1. CuPt-ordered Ga0.5Al0.5As: HSE06 calculated band gap 1.53 eV
2. HgIn2S4 (P-42m): r2SCAN volume 26.1 Å³ per atom [experiment: HgIn2S4 (Fd-3m): volume 22.57 Å³/atom (diffraction)]
3. NbP (I4_1md, no. 109): PBE (remark: without LO-TO splitting) highest zone-center phonon frequency 381 cm⁻¹ [experiment: highest zone-centre phonon 389.2 cm⁻¹ (non-centrosymmetric body-centred tetragonal (NbAs type), single crystal, 300 K, polarized micro-Raman)]
4. Sr2HfZrO6 (P4/mmm), on the lattice of Ba2HfZrO6: PBEsol elastic constant C33 306.1 GPa, elastic constant C44 76.27 GPa, Poisson's ratio (Hill average) 0.239, longitudinal speed of sound in a polycrystal 6.561 km/s, transverse speed of sound in a polycrystal 3.844 km/s, elastic Debye temperature 521.1 K
5. AuInCl4 (C2/m, no. 12): LDA (VWN) mean electron effective mass 0.43 electron masses
6. NbO (Pm-3m, no. 221), (001) plane strained biaxially by +1%: PBE density of states within about 0.2 eV of the Fermi level 0.410 states/eV per atom, energy relative to the unstrained cell 4.303 meV/atom, mean in-plane stress, positive in tension 5.474 GPa
7. LaLuO3 (P3m1, no. 156), under an applied pressure of 8 GPa: PBE+D3(BJ) calculated band gap 4.27 eV [experiment: LaLuO3 (Pnma): optical gap 5.6 eV (at an unstated temperature, on a single crystal)]
8. In3GaAlAs5 (R3m, no. 160): PBEsol formation energy -0.24 eV per atom
9. ZnGeSi2P4 (I-4): MACE-MPA-0 (machine-learned potential) (remark: doubtful: it relaxed to a cell whose proportions differ from the given one's by over 8%) formation energy -0.12 eV per atom
10. WMoSeS2Te, isolated sheet, +1.6% uniaxial strain along the shortest lattice vector, other dimensions fixed: rSCAN (remark: doubtful) ionization potential 6.11 eV
11. ZnO, isolated sheet: LDA calculated band gap 0.73 eV
12. zinc-blende CdTe (F-43m): PBE0 calculated band gap 2.31 eV [experiment: band gap 1.45 eV (bulk)]
13. ordered Hf0.5Ti0.5Te3, isolated sheet: rSCAN (remark: doubtful: it includes the strain energy of another functional's geometry) formation energy -0.61 eV per atom
14. Sc4In3N7 (R3m, no. 160): PBE hole mass (harmonic mean over directions) 0.430 m_e
15. RuBiFe2O6 (R3, no. 146), under an applied pressure of 3 GPa: PBE volume 11.6 Å³ per atom
16. Sr5FeCr4O14 (P-3m1, no. 164): PBE+U largest spin moment on one atom 4.160 μB